Formula & Symmetry & System & expt. & Theory & Remark & Calculated smallest direct gap [eV] \\
\hline
AlB$_{5}$N$_{6}$ & P$\bar{6}$2m & at 1.5 GPa & - & r2SCAN+D4 & - & 4.478 \\
cadmium tin phosphide chalcopyrite & - & - & band gap = 1.16 eV (300 K, reflectance spectra) & optB86b-vdW & - & 0.377 \\
aluminum nitride & - & isolated sheet & - & PBE & - & 3.618 \\
beta-Si3N4 & P63/m & - & Si3N4 (Fd-3m): band gap = 5.05 eV & HSE06@PBE & - & 6.037 \\
c-boron nitride & - & -2.4% biaxial strain in the (001) plane, other dimensions held & BN (hexagonal (h-BN), P63/mmc): smallest direct gap = 6.4 eV (film, 300 K, photocurrent spectroscopy) & revPBE+D3(BJ) & - & 8.922 \\
germanium carbide & P6$_{3}$/mmc & - & - & GFN1-xTB (tight binding) & doubtful: it relaxed to a cell whose proportions differ from the given one's by over 8% & 1.856 \\
cadmium iodide & - & isolated sheet, +3% biaxial strain in its plane & - & HSE06@PBE & - & 3.625 \\
yttrium orthoaluminate & R$\bar{3}$c & +1% biaxial strain in the (0001) plane & - & rSCAN & - & 5.559 \\
Mo$_{2}$SeTe$_{3}$ & P3m1 & - & - & LDA (VWN) & - & 0.844 \\
SnGe$_{3}$Te$_{4}$ & Pm & - & - & MS2 & doubtful: the gap is so narrow that the bands may be crossed or inverted & 0.415 \\
CdZn$_{3}$S$_{2}$Se$_{2}$ & Cmm2 & +2.4% biaxial strain in the (100) plane & - & PBEsol & - & 0.939 \\
TlAlSe$_{2}$ & I4/mcm & +1.5% biaxial strain in the (100) plane & - & GW (G₀W₀@PBE) & - & 1.194 \\